Q: What does r2SCAN give for the neutral point defect Se_{S} (site 2 of 4) in a sheet of Hf5 S8 Se2 (30-atom supercell)?
A: The electron affinity (EA) is 5.02 eV.

Task: estimate the SCAN result for the Cd3 S1 Te2(100) surface [Imm2] (thickness t = 11.1 Å).
Answer: electron affinity (EA) 4.03 eV

Q: What does HSE06 give for a two-dimensional crystal of Ge1 Se1 [R-3m] (2 ML)?
A: The electron affinity (EA) is 3.79 eV.
In experiments on Ge1 Se1 (Pnma), the electron affinity is 4.27 eV (ionisation energy less the band gap).

Task: estimate the LDA result for the point defect P_{O} in a sheet of Cl4 Mo1 O1 Tl1 (1 out of 4).
Answer: electron affinity (EA) 5.90 eV

Q: What does r²SCAN+D4 give for a sheet of BiSbSeTe2 [R-3m] (3 layers) (remark: doubtful)?
A: The electron affinity (EA) is 4.46 eV.

Task: estimate the HSE06 result for the GdCrO4 zircon(110) surface (thickness t = 10.1 Å) (remark: doubtful).
Answer: electron affinity (EA) 6.03 eV

Task: estimate the PBEsol result for the Cd4 Hg1 S4 Te1(010) surface [Imm2] (thickness t = 8.5 Å).
Answer: electron affinity (EA) 4.45 eV

Q: What does HSE06 give for the (100) surface of CdHg2Zn2Se5 [I-4m2] (4.2 Å film)?
A: The electron affinity (EA) is 3.63 eV.

Q: What does r²SCAN+D3(BJ) give for a two-dimensional crystal of S1 Se3 Sn1 Zr1 [Pmn21] (2 ML) (remark: doubtful)?
A: The electron affinity (EA) is 6.09 eV.

Task: estimate the SCAN+rVV10 result for the Hf1 S8 Sn2 Zr1(100) surface [I-4m2] (thickness t = 8.3 Å).
Answer: electron affinity (EA) 5.43 eV

Task: estimate the r2SCAN result for the Ge5 Si1(10-11) surface [P-62m] (H-passivated thin film, t = 8.8 Å).
Answer: electron affinity (EA) 3.18 eV

Q: What does PBEsol give for the (100) surface of K2AgVSe4 [Fddd] (4.4 Å film)?
A: The electron affinity (EA) is 3.83 eV.

Task: estimate the TASK result for the (11-20) surface of NaLuSe2 [R-3m] (10.0 Å film).
Answer: electron affinity (EA) 1.95 eV

Q: What does HSE12 give for the (100) surface of AgGa2AsSe2 [I-4m2] (10.0 Å film)?
A: The electron affinity (EA) is 4.38 eV.

Task: estimate the BLYP result for a neutral Si vacancy (next to 4 Si) in a sheet of Si2Se (24-atom cell) (remark: doubtful).
Answer: electron affinity (EA) 4.32 eV

Q: What does PBEsol give for the (110) surface of CuBO2 [I-42d] (6.1 Å film)?
A: The electron affinity (EA) is 3.59 eV.

Q: What does N12-SX give for the (100) surface of CsAgCdTe2 [I-4m2] (9.1 Å film)?
A: The electron affinity (EA) is 2.55 eV.

Task: estimate the PBEsol result for the Be1 Te4 Zn3(100) surface [I-42m] (thickness t = 14.9 Å).
Answer: electron affinity (EA) 4.49 eV

Task: estimate the r²SCAN+D3(BJ)+SOC result for the (110) surface of SnGe3 [I-42d] (8.3 Å film, hydrogen-capped).
Answer: electron affinity (EA) 3.49 eV

Q: What does PBEsol+U give for the Ge1 O4 Ti1(110) surface [C2/m] (thickness t = 7.0 Å)?
A: The electron affinity (EA) is 4.37 eV.

Task: estimate the HISS+SOC result for the As1 Na2 Tl1(010) surface [P21/m] (thickness t = 6.8 Å).
Answer: electron affinity (EA) 2.89 eV

Task: estimate the PBEsol result for the Cu1 Sb1 Se3 Sn1(010) surface [P21/m] (thickness t = 10.0 Å).
Answer: electron affinity (EA) 4.29 eV

Q: What does r2SCAN give for the K1 Lu1 O2(11-20) surface [P63/mmc] (thickness t = 5.0 Å)?
A: The electron affinity (EA) is 1.23 eV.

Q: What does r2SCAN give for the Cl4 Cu2 K1 Li1(010) surface [I222] (thickness t = 11.0 Å)?
A: The electron affinity (EA) is 2.78 eV.

Task: estimate the HSE12s result for the Bi2 Mg1 Ni2 Zr1(110) surface [I-42d] (thickness t = 4.4 Å).
Answer: electron affinity (EA) 3.45 eV

Q: What does HSE06 give for a sheet of CdAt2?
A: The electron affinity (EA) is 3.59 eV.

Task: estimate the rVV10 result for a sheet of Sb2SeTe2 [P-1] (2 layers).
Answer: electron affinity (EA) 4.79 eV

Task: estimate the r2SCAN result for the (100) surface of Pb5SSe2Te2 [Imm2] (8.8 Å film).
Answer: electron affinity (EA) 3.66 eV

Task: estimate the LDA result for the (100) surface of Na4InBr5 [I4/m] (4.8 Å film).
Answer: electron affinity (EA) 2.82 eV

Task: estimate the r²SCAN+D3(BJ) result for a two-dimensional crystal of Al1 Cl6 In1 [C2] (1L).
Answer: electron affinity (EA) 3.70 eV

Q: What does LDA give for a two-dimensional crystal of Hf1 Se2?
A: The electron affinity (EA) is 5.19 eV.

Q: What does rev-vdW-DF2 give for a two-dimensional crystal of Ge2 O3 [R-3] (2 ML)?
A: The electron affinity (EA) is 2.62 eV.